* Pt2CoNiSi4 (Pm), on the lattice of Pt2PdNiSi4: r²SCAN density of states at the Fermi level 0.300 states/eV per atom
* tetragonal magnesium fluoride, at 5 gigapascals: PBEsol+D3(BJ) volume 10.3 Å³ per atom [measured: MgF2 (P42/mnm) at ambient pressure: volume 10.87 Å³/atom (diffraction)]
* tetragonal SnZrPb₂O₆ (P4mm): r²SCAN (remark: doubtful: it includes the strain energy of another functional's geometry) energy relative to the Pmm2 structure -5.80 meV/atom
* orthorhombic Mg₆As₂BiSb (Aem2): PBE density 3.808 g/cm³, mean distance to the nearest neighbour 2.739 Å, lattice constant a 9.157 Å, lattice constant b 9.073 Å, lattice constant c 13.15 Å
* NbW2MoSe8 (Pmm2), -2% uniaxial strain along [001]: GFN1-xTB (tight binding) (remark: doubtful: the average over energy may be far from the value at the Fermi level itself, and can even change the other way) density of states within about 0.4 eV of the Fermi level 0.306 states/eV per atom
* 2H-WSSe, biaxially strained by -1% in the (0001) plane: GW (G0W0@LDA) calculated band gap 1.43 eV [measured: WSSe (P3m1): optical gap 1.9 eV (film, 1 layer, 0 K, photoluminescence)]
* tetragonal ordered Ba₀.₅Ca₀.₅Hf₀.₅Ti₀.₅O₃ (I4̄): LDA volume 12.4 Å³ per atom
* monoclinic ordered Mg₀.₃₇₅Zn₀.₆₂₅O (Cm): mBJ mean electron mass 0.39 electron masses